First-principles data

When Ti2Sn (space group I4/mmm) is calculated with r2SCAN+SOC, the V/N is 18.2 Å^3/atom. When Ti2Sn (P63/mmc) is measured, the volume is 17.81 Å³/atom (diffraction).
When rhombohedral MnMgC$_{2}$O$_{6}$ (space group R$\bar{3}$, no. 148) is calculated with HSE06, the largest local magnetic moment (spin contribution) is 4.510 Bohr magnetons.
When tetragonal Sn$_{2}$PbSi$_{5}$ (space group P$\bar{4}$2m, no. 111) (-0.75% axial strain in the [001] direction) is calculated with PBEsol, the calculated electronic band gap is 0.00 eV.
When rhombohedral BaAu$_{3}$Si (space group R3m, no. 160) is calculated with r2SCAN, the out-of-plane (c-axis) ρλ product is 17.83 10⁻¹⁶ Ω m² and the E − E(I4mm) is -24.26 meV atom⁻¹.
We ran PBEsol on rhombohedral YNiAuZn (space group R3m, no. 160) (+2.25% isotropic strain within the (0001) plane) (remark: without LO-TO splitting) and found that its highest Γ-point phonon frequency is 194 cm-1.
We ran mBEEF on AgGaSnS4 (space group I-4) and found that its direction-averaged hole mass m$_{h}$ (harmonic mean) is 1.999 m₀.
When CuHfO3 (space group R3c) is calculated with PBEsol, the V/N is 11.2 Å^3/atom.
We ran HSE06 on CsRbHfCl2I4 (space group Cm) (remark: doubtful) and found that its effective mass of electrons is 1.48 m₀.